{"formula": "Ru₃Co₂Al₅", "sg": "P2/m, no. 10", "xc": "DFT-LDA", "theoretical electronic band gap [eV]": 0.00}
{"formula": "Sc₃Ag₂Ga₄", "sg": "C2/m, no. 12", "case": "(010) surface, 8.8 Å film", "xc": "hybrid DFT (HSE06)", "theoretical electronic band gap [eV]": 0.00}
{"formula": "CrTiSiN", "sg": "R3m, no. 160", "case": "(112̄0) surface, 7.2 Å film", "xc": "DFT (PBEsol)", "remark": "doubtful", "theoretical electronic band gap [eV]": 0.00}
{"formula": "Pb₃SnS₃Se", "sg": "R3m, no. 160", "xc": "HISS+SOC", "theoretical electronic band gap [eV]": 0.26}
{"formula": "In₂Ga₂SeS₃", "sg": "Fmm2, no. 42", "xc": "evGW@r²SCAN", "remark": "doubtful", "theoretical electronic band gap [eV]": 0.74}
{"formula": "LuAlLa₆O₂", "sg": "Pmma, no. 51", "xc": "DFT (r2SCAN)", "theoretical electronic band gap [eV]": 0.00}
{"formula": "MoNi₂Si₂", "sg": "P4/mbm, no. 127", "case": "(100) surface, 16.8 Å film", "xc": "rVV10", "theoretical electronic band gap [eV]": 0.00}
{"formula": "Mn₂SnF₆", "sg": "P3̄1m, no. 162", "case": "(112̄0) surface, 8.3 Å film", "xc": "HSE03", "theoretical electronic band gap [eV]": 4.25}
{"formula": "Ba2CaMoO6", "sg": "C2/m", "xc": "hybrid DFT (HSE06)", "theoretical electronic band gap [eV]": 3.58}
{"formula": "LaFI2", "sg": "P63/mmc", "case": "sheet, 4 layers", "xc": "HSE06+D3", "theoretical electronic band gap [eV]": 3.78}
{"formula": "CsSnFBr₂", "sg": "P2₁/m, no. 11", "case": "(010) surface, 6.6 Å film", "xc": "hybrid DFT (HSE06)", "remark": "doubtful: the cells may differ in a second way, such as a distortion that only some of them made, so their differences needn't come from the stated change", "theoretical electronic band gap [eV]": 4.25}
{"formula": "Nb2SnO6", "sg": "C2/m", "xc": "AM05", "theoretical electronic band gap [eV]": 1.94, "measured": "Nb2SnO6 (C2/c): optical gap 2.33 eV (roughly, with about 2.45 eV in most powders from a flux, at an unstated temperature, by diffuse reflectance)"}
{"formula": "MgCuAs", "case": "thin film exposing the (112̄0) face, about 8 Å thick (on the ordered crystal's own axes), with Zn for the outermost Mg", "xc": "HSEsol+SOC", "theoretical electronic band gap [eV]": 0.49}
{"formula": "LaRhSn", "sg": "P-62m", "case": "(10-10) surface, 6.4 Å film", "xc": "hybrid DFT (HSE06)", "theoretical electronic band gap [eV]": 0.00, "measured": "bulk LaRhSn (P-62m): band gap 0 eV (a metal, no gap)"}
{"formula": "Pt₅NiCu₄", "sg": "P4/mmm, no. 123", "case": "(110) surface, 7.7 Å film", "xc": "hybrid DFT (HSE06)", "theoretical electronic band gap [eV]": 0.00}
{"formula": "Mn₂Fe₃Co₂", "case": "thin film exposing the (110) face, about 11 Å thick (on the ordered crystal's own axes)", "xc": "DFT (PBEsol)", "theoretical electronic band gap [eV]": 0.00}
{"formula": "Pt₂AgSe₃", "sg": "P3̄m1, no. 164", "xc": "hybrid DFT (HSE06)", "theoretical electronic band gap [eV]": 0.69}
{"formula": "Ba2SeTe", "sg": "R-3m", "case": "(11-20) surface, 4.8 Å film", "xc": "hybrid DFT (HSE06)", "theoretical electronic band gap [eV]": 3.15}
{"formula": "Bi₄SSeTe₄", "sg": "Cm, no. 8", "xc": "HSE06+D3(BJ)", "theoretical electronic band gap [eV]": 1.14}
{"formula": "Hf₂MoIn", "sg": "P4/mmm, no. 123", "xc": "MGGAC", "theoretical electronic band gap [eV]": 0.00}
{"formula": "PdNiSn", "case": "thin film exposing the (010) face, about 9 Å thick (on the ordered crystal's own axes), with Ag for the outermost Pd", "xc": "vdW-DF-cx", "theoretical electronic band gap [eV]": 0.00}
{"formula": "ErMnO₃", "sg": "Pnma, no. 62", "case": "(001) surface, 5.2 Å film", "xc": "hybrid DFT (HSE06)", "theoretical electronic band gap [eV]": 3.00, "measured": "bulk ErMnO3 (P63cm): optical gap 1.35 eV (powder, absorption edge)"}
{"formula": "Ba2YS3", "case": "(010) film, about 13 Å thick (on the ordered crystal's own axes)", "xc": "SOGGA", "theoretical electronic band gap [eV]": 0.00}
{"formula": "Cs2TlRuF6", "sg": "Fm-3m", "case": "(110) surface, 13.0 Å film", "xc": "hybrid DFT (HSE06)", "theoretical electronic band gap [eV]": 2.26}
{"formula": "Ti₅C₄O", "sg": "Immm, no. 71", "case": "(001) surface, 22.8 Å film", "xc": "DFT (r2SCAN)", "theoretical electronic band gap [eV]": 0.00}
{"formula": "SrCaZnN₂", "sg": "I4mm, no. 107", "xc": "hybrid DFT (HSE06)", "theoretical electronic band gap [eV]": 1.71}
{"formula": "In₅AsSb₄", "sg": "Cm, no. 8", "case": "(010) surface, 9.1 Å film", "xc": "HISS+SOC", "theoretical electronic band gap [eV]": 1.47}
{"formula": "LaZrTe₃", "sg": "C2/m, no. 12", "case": "(001) surface, 9.4 Å film", "xc": "N12", "theoretical electronic band gap [eV]": 0.00}
{"formula": "Mg₂VI₆", "sg": "C2/m, no. 12", "case": "two-dimensional structure, 1 layer", "xc": "HSE06+D3(BJ)", "theoretical electronic band gap [eV]": 3.94}
{"formula": "CdGa₂GeO₆", "sg": "C2/c, no. 15", "case": "(001) surface, 10.5 Å film", "xc": "DFT-LDA", "theoretical electronic band gap [eV]": 1.47}
{"formula": "LaCuO₃", "sg": "Ama2, no. 40", "xc": "DFT (PBEsol)", "theoretical electronic band gap [eV]": 0.94}
{"formula": "Hf₃C₂O", "sg": "C2/m, no. 12", "case": "(100) surface, 14.6 Å film", "xc": "DFT (r2SCAN)", "theoretical electronic band gap [eV]": 0.00}